| crystal | symmetry | case | observed | functional | remark | highest zone-center phonon [cm-1] |
|---|---|---|---|---|---|---|
| GaSb | P4/mmm | at 3 GPa | GaSb (F-43m): highest zone-centre phonon = 226 cm⁻¹ (by Raman scattering, on a bulk sample) | PET-OMAD-S (machine-learned potential) | without LO-TO splitting | 135 |
| Al2PSb | P3m1 | -2% uniaxial strain along [11-20] | - | DFT-PBEsol | without LO-TO splitting | 414 |
| RbZn$_2$BO$_3$F$_2$ | R32 | - | - | SevenNet-l3i5 (machine-learned potential) | without LO-TO splitting | 1228 |
| Sb$_3$NTe$_3$ | P-62m | - | - | PET-OMat-S (machine-learned potential) | without LO-TO splitting | 715 |
| platinous sulfide | P4$_2$/mmc | - | - | GFN1-xTB (tight binding) | doubtful: it relaxed to a cell whose proportions differ from the given one's by over 8%; without LO-TO splitting | 371 |
| Cd$_2$AsCl | P3m1 | -3.6% biaxial strain in the (0001) plane | - | DFT-PBE | without LO-TO splitting | 231 |
| MoZrV$_2$Si$_4$ | Pmm2 | - | - | PET-OMat-S (machine-learned potential) | without LO-TO splitting | 419 |
| PbGeC2 | P-4m2 | on the lattice of PbSiC2 | - | PET-OMAD-S (machine-learned potential) | without LO-TO splitting | 705 |
| zinc-blende gallium monophosphide | F-43m | - | highest zone-centre phonon = 367 cm⁻¹ (zinc blende, Raman spectroscopy) | PET-MAD-S 1.6 (machine-learned potential) | without LO-TO splitting | 349 |
| In$_3$PAs$_2$ | P3m1 | - | - | GFN1-xTB (tight binding) | without LO-TO splitting | 332 |
| ordered Sn$_{0.5}$Si$_{0.5}$O$_2$ | Cmmm | at 4 GPa | - | rigid-ion Morse (force field) | without LO-TO splitting | 959 |
| Fe$_2$PtNi | Pmmm | - | - | MACE-MPA-0 (machine-learned potential) | without LO-TO splitting | 219 |
| zinc(II) chloride | - | freestanding sheet, -2% biaxial strain in its plane | - | PET-MAD-S 1.6 (machine-learned potential) | without LO-TO splitting | 279 |
| LiVO$_2$ | R-3m | -3% uniaxial strain along [0001], other dimensions held | - | PET-OMAD-S (machine-learned potential) | without LO-TO splitting | 623 |
| rhombohedral elemental antimony | R-3m | - | highest zone-centre phonon = 150.8 cm⁻¹ (single crystal, 290 K, femtosecond pump-probe reflectivity) | DFT-PBE | without LO-TO splitting | 146 |
| Mo$_6$PtAl | Pm-3 | - | - | PET-OMat-S (machine-learned potential) | without LO-TO splitting | 334 |